Simulation summary

Calculations on interstitial Be in α-alumina [R-3c] with r2SCAN meta-GGA yield a change in cell volume induced by one extra beryllium atom of 16.8 Å³ and a change in total magnetic moment of the cell on adding one Be atom of 0.00 Bohr magnetons.

With r2SCAN+U, we obtain for interstitial Al in HoY3Fe4Ge8O28 [P1] (remark: with one Fe atom pushed out of its site) a voltage for inserting one aluminum atom of 0.99 V and a change in cell volume induced by one extra aluminum atom of 16.6 Å³.

Calculations on Y12Bi3PaO28 [C2/m] with r2SCANh yield a ΔHf of -3.21 eV/atom.

Calculations on SrWN3 [C2/c] with r2SCAN meta-GGA yield a crystal density of 6.42 g/cm3, an E_hull (compound itself excluded from the hull) of 119 meV/atom and a cohesive energy of 5.58 eV/atom.

Calculations on KTlSbF5 [Cmcm] with r2SCAN meta-GGA yield a crystal density of 5.27 g/cm3, an E_hull (compound itself excluded from the hull) of -11 meV/atom and a cohesive energy of 3.78 eV/atom.

Calculations on the (201) face of Sr3Al2As4 [C2/c] with r2SCAN meta-GGA yield a γ_surf of 0.65 J m-2.

With r2SCAN+rVV10, we obtain for the (010) face of Ag2SiTe3 [Imm2] a γ_surf of 0.31 J m-2.

With r2SCAN+rVV10, we obtain for the (121) face of orthorhombic perovskite strontium plumbate an ionisation potential from a semi-local functional of 6.66 eV and a semi-local DFT electron affinity (EA) of 5.63 eV.

Measurements on Ag2Se (P212121) find a volume of 19.80 Å³/atom (diffraction). With HSE06 hybrid DFT, we obtain for Ag2Se [Pnma] a mean atomic volume of 20.7 Å3/atom.

With r2SCAN meta-GGA, we obtain for zircon-type LuPO4 [I41/amd] a r2SCAN electronic dielectric constant of 3.17.

Calculations on interstitial Fe in Al7BN8 [Cm] with the study of a defect (r2SCAN, against HSE06's band edges) yield a defect formation energy (DFE) with EF at the center of the band gap, under defect-favoring growth conditions of 3.26 eV and a formation energy of the interstitial with the Fermi level at midgap, referenced to the pure element of 3.26 eV.

Calculations on a neutral O vacancy defect in LiNbO3-type lithium osmate [R3c] (O-rich limit) with r2SCAN meta-GGA yield a ΔEf of 4.19 eV.